First-principles data

pyrochlore Gd2Sn2O7; r2SCAN meta-GGA; calculated band-gap energy: 3.61 eV; vs experiment: band gap = 4.9 eV (experimental value quoted from Pei et al.)
KSi in P-43n; HSE06 hybrid DFT; calculated band-gap energy: 1.82 eV